{"compound": "Hf3N2", "space_group": "C2/m", "method": "r²SCAN", "volume [Å³ per atom]": 13.9}
{"compound": "chalcopyrite zinc tin diarsenide", "experiment": "volume = 25.04 Å³/atom (diffraction)", "method": "HSEsol", "volume [Å³ per atom]": 24.7}
{"compound": "Rb2SbBr5", "space_group": "Pnma", "method": "r²SCAN+rVV10", "volume [Å³ per atom]": 35.8}
{"compound": "GeSb4Se7", "space_group": "P-3m1", "method": "HSE06+D3", "volume [Å³ per atom]": 24.7}
{"compound": "HfRh4In3", "space_group": "I4/mmm", "method": "r²SCAN+rVV10", "volume [Å³ per atom]": 16.4}
{"compound": "SmRhBi", "space_group": "Pnma", "method": "r²SCAN", "volume [Å³ per atom]": 23.2}
{"compound": "Ca8Y", "space_group": "I4/mmm", "method": "r²SCAN+rVV10", "volume [Å³ per atom]": 41.3}
{"compound": "Cs2AgNbSe4", "space_group": "Fddd", "experiment": "volume = 34.89 Å³/atom (diffraction)", "method": "r²SCAN+rVV10", "volume [Å³ per atom]": 34.5}
{"compound": "Ca3BeON2", "space_group": "P4/mmm", "method": "HSE", "volume [Å³ per atom]": 14.2}
{"compound": "Pb3SiO5", "space_group": "P2_1", "method": "r²SCAN", "volume [Å³ per atom]": 16.4}
{"compound": "LiCr2P5O16", "space_group": "Pc", "method": "r²SCAN+U", "volume [Å³ per atom]": 12.7}
{"compound": "Hf8Sn7O32N", "space_group": "Fmmm", "method": "r²SCANh", "volume [Å³ per atom]": 12.1}
{"compound": "Ag2CdSiO4", "space_group": "I-4", "method": "r²SCANh", "volume [Å³ per atom]": 13.2}
{"compound": "TiTaN", "space_group": "P2/m", "method": "r²SCAN", "volume [Å³ per atom]": 12.7}
{"compound": "Ca2HfO4", "space_group": "Pbam", "method": "r²SCAN+rVV10", "volume [Å³ per atom]": 12.9}
{"compound": "Y2TiN3", "space_group": "P-3m1", "method": "r²SCAN", "volume [Å³ per atom]": 12.7}
{"compound": "SrBi2Te4", "space_group": "R-3m", "method": "r²SCANh", "volume [Å³ per atom]": 36.8}
{"compound": "Ni3Si2", "space_group": "Cmcm", "method": "r²SCAN", "volume [Å³ per atom]": 11.1}
{"compound": "YZrBi", "space_group": "I4/mmm", "method": "GGA-PBEsol", "volume [Å³ per atom]": 25.5}
{"compound": "La7Ga16ZrO36", "space_group": "P1", "method": "HSEsol", "volume [Å³ per atom]": 12.6}
{"compound": "MnPd4Al3", "space_group": "R-3m", "method": "r²SCAN", "volume [Å³ per atom]": 14.4}
{"compound": "Zn15SnTa8N24", "space_group": "P1", "method": "HSE", "volume [Å³ per atom]": 12.9}
{"compound": "CoPt2", "space_group": "I4/mmm", "method": "r²SCAN", "volume [Å³ per atom]": 14.0}
{"compound": "YHf3N4", "space_group": "R-3m", "method": "GGA-PBEsol", "volume [Å³ per atom]": 12.0}
{"compound": "titanium monoarsenide", "space_group": "P6_3/mmc", "method": "r²SCAN+rVV10", "volume [Å³ per atom]": 17.1}
{"compound": "ordered Hg0.8Zn0.2Se", "space_group": "R3m", "method": "r²SCANh", "volume [Å³ per atom]": 27.9}
{"compound": "Pb3TiO5", "space_group": "P21", "method": "r²SCANh", "volume [Å³ per atom]": 18.0}
{"compound": "Zr10Al3Sb3", "space_group": "Fmm2", "method": "r²SCAN", "volume [Å³ per atom]": 21.6}
{"compound": "Zr2TaTe6", "space_group": "C2/m", "method": "r²SCAN", "volume [Å³ per atom]": 31.0}
{"compound": "ZrCu6Si2", "space_group": "P-3m1", "method": "r²SCAN", "volume [Å³ per atom]": 13.1}
{"compound": "La11CeAu12Bi16", "space_group": "P-4", "method": "HSEsol", "volume [Å³ per atom]": 26.8}
{"compound": "dicobalt silicate", "space_group": "Imma", "experiment": "volume = 9.87 Å³/atom (diffraction)", "method": "HSE", "volume [Å³ per atom]": 9.9}